Calculated properties

RuCuAl2 (Cmme) was studied in MACE-MPA-0 (machine-learned potential), where its ΔEf equals -0.52 eV atom⁻¹.
Within DFT-PBEsol, HfTi3O8 (C2/m) (+1% biaxial strain in the (100) plane) is found to have a volume of 11.0 A^3/atom.
Experimentally, LaB6 (Pm-3m) at ambient pressure has a volume of 10.26 Å³/atom (diffraction). Within DFT (LDA), LaB6 (Pm-3m) (at 6 GPa) is found to have a volume of 9.6 A^3/atom.
Within DFT-PBEsol, Y₂GaInN₄ (No. 160) is found to have a reciprocal of the direction-averaged inverse hole effective mass of 0.631 m_e.